Simulation summary

Compound, Symmetry, Case, Theory, Remark, Result, lab value
NbN, Fm-3m, at 7.5 GPa, optB88-vdW, -, volume per atom 10.7 Å3/atom, NbN (Fm-3m) at ambient pressure: volume 10.52 Å³/atom (diffraction)
Ga1 N3 Sc1 Y1, I4mm, -, DFT (PBEsol), -, volume per atom 12.0 Å3/atom, -
Ca1 O6 Sr1 Zr2, Amm2, -, rigid-ion Morse (force field), without LO-TO splitting, highest Γ-point phonon frequency 909 1/cm, -
YSc2In2N5, R3m, +2% biaxial strain in the (0001) plane, PET-MAD-S 1.6 (machine-learned potential), -, volume per atom 12.8 Å3/atom, -
Ge1 Sb2 Se2 Te2, Imm2, -, RPBE, doubtful: it includes the strain energy of another functional's geometry, E_form -0.07 eV atom⁻¹, -
Si2 W1, P6/mmm, -, PET-OMat-S (machine-learned potential), -, wavenumber of the lowest-lying optical phonon at the Brillouin zone centre (negative if imaginary) -146.7 1/cm, -
Nb1 Pt2 Te6, C2/m, -, vdW-DF-cx, -, density of states within about 0.2 eV of the Fermi energy 0.748 states/eV per atom, -
Fe4 Ni3 Pt1, Cmmm, +2% uniaxial strain along [010], DFT (PBE), -, longest center-to-vertex distance in the Pt coordination polyhedron 2.613 Å; mean transverse normal strain -0.618 %, -
LaB6, Pm-3m, -, DFT (PBE), -, volume per atom 10.2 Å3/atom, volume 10.26 Å³/atom (diffraction)
Pb3SiS8, R-3m, +1.6% biaxial strain in the (0001) plane, DFT (LDA), -, ε_⊥ (normal to the (0001) plane) -0.901 %, -
cubic Y2O3, -, "-3% biaxial strain in the (001) plane, other dimensions held", DFT (PBEsol), -, conduction-band effective mass 0.55 m_e, -
Al3PAs2, Imm2, -, DFT (PBE), -, longest center-to-vertex distance in the As coordination polyhedron 2.480 Å, -